* wurtzite AlP (P63mc), (10-10) surface, 16.7 Å film: DFT (r2SCAN) ionization potential 6.0 eV
* (100) beta-gallium sesquioxide surface (C2/m), slab thickness = 6.1 Å: DFT (r2SCAN) ionization potential 7.4 eV
* WS2 (P63/mmc), sheet, 2 layers: LAK ionization potential 5.4 eV [experimental value: WS2 (R3m): ionisation energy 5.74 eV (film, 1 layer)]
* orthorhombic WMoSe4 (Pmma), nanosheet, 3 layers thick: optB88-vdW ionization potential 5.1 eV